| Compound | Space group | Theory | Volume [Å³/atom] | lab value |
|---|---|---|---|---|
| Zr3GeSi2N8 | Pm | PET-OMat-S (machine-learned potential) | 14 | - |
| Cl4 H8 Li1 Na3 O4 | C2/m, #12 | DFT-r2SCAN | 13 | - |
| Br4 Cd3 F2 | I4/mmm, #139 | SevenNet-l3i5+D3(BJ) (machine-learned potential) | 31 | - |
| ordered Sn0.5Ge0.5O2 | Cmmm, #65 | PET-MAD-S 1.6+D3(BJ) (machine-learned potential) | 11 | - |
| Na3 Nb2 O9 Ta1 | Amm2, #38 | DFT-PBE | 13 | - |
| Co1 Fe2 Ni1 | I-4m2, #119 | DFT-PBEsol | 11 | - |
| diamond cubic elemental silicon | - | DFT-PBE | 21 | volume = 20.02 Å³/atom (300 K, diffraction) |
| monoclinic gallium sesquioxide | - | SevenNet-l3i5 (machine-learned potential) | 11 | volume = 10.44 Å³/atom (273 K, diffraction) |
| BaSrTi2O6 (BST 50/50) | R3m, #160 | DFT-r2SCAN | 12 | - |
| ordered W0.5Mo0.5O3 | P4cc, #103 | SevenNet-l3i5 (machine-learned potential) | 14 | - |
| Sr2HfZrO6 | Pmna | DFT-PBEsol | 14 | - |
| ordered W0.5Mo0.5Se2 | C2/m, #12 | PBE+D3(BJ) | 20 | - |
| NaBiTe2 | R3m | DFT-PBEsol | 40 | - |
| O1 S1 Sr2 | R-3m, #166 | DFT-PBEsol | 21 | - |
| Br2 Cl1 H2 K1 O1 | Pc, #7 | DFT-PBEsol | 22 | - |
| ordered MgS0.5Se0.5 | R-3m, #166 | RPBE | 20 | - |